Calculated properties

Compound, Space group, System, Functional, Remark, Result, measured
titanium(IV) oxide, C2, -, HSE06, -, computed widest gap near the Fermi level 5.140 eV; computed gap between filled and empty levels 5.140 eV, TiO2 (phase not stated): band gap = 3.0 eV (298 K)
In2Ga2MgCdO8, Pm, -, MACE-MPA-0+D3(BJ) (machine-learned potential), -, shear modulus (Hill average) 45.40 GPa; Young's modulus (Hill average) 123.3 GPa; highest zone-centre vibration of the computed cell 607.7 cm⁻¹; energy of mixing from InGaMgO4 and InGaCdO4 in the R3m structure 7.162 meV/atom; Poisson's ratio (Hill average) 0.358; longitudinal speed of sound in a polycrystal 5.839 km/s, -
Cu2GaAlO4, P-3m1, "neutral Al vacancy, 32-atom cell", r2SCAN, -, computed widest gap near the Fermi level 1.133 eV; computed gap between filled and empty levels 0.000 eV, "undoped CuAl0.5Ga0.5O2 (alloy, R-3m): band gap = 2.84 eV (optical absorption)"
γ-InSe, R3m, "sheet, 3 layers", HSE06@PBE, -, computed smallest direct gap 1.463 eV, "bulk InSe (rhombohedral, R3m): smallest direct gap = 1.35 eV"
InAlS3, R3c, -, PBE, -, volume 20 Å³/atom, -
NbMo, Cmmm, "(010)-oriented surface, d_slab = 13.6 Å", PBE, doubtful: it includes the strain energy of another functional's geometry, surface energy 2.5 J/m2, -
rock-salt lithium bromide, Fm-3m, "Cl replacing Br (Cl(Br)), 1 out of 16", HSE06@PBE, -, computed widest gap near the Fermi level 6.291 eV; computed gap between filled and empty levels 6.291 eV, undoped LiBr (Fm-3m): band gap = 7.6 eV
CsKTe3, Cmc21, "(110) surface, 6.9 Å film", HSE06@PBE, -, electron affinity 2.9 eV, -
SnGe2Si3C6, P-62m, -, r2SCAN+rVV10, doubtful: the cell and its end members may not have kept one structure, energy of mixing from GeSiC2 and SnSiC2 in the P-6m2 structure -31.69 meV/atom, -
CdZnSSe, P3m1, "Cl substituting for S (next to 3 Cd and 1 Zn), 1 in 8", PBE, -, substitution energy 0.6 eV, -
Ru2Al3, -, "(001)-oriented film, thickness ~7 Å, Cu replacing the outermost Al atoms", PBEsol, -, work function 4.8 eV, -
rock-salt rubidium fluoride, Fm-3m, "(001)-oriented surface, d_slab = 8.6 Å", HSE06@PBE, -, ionization energy 7.5 eV, -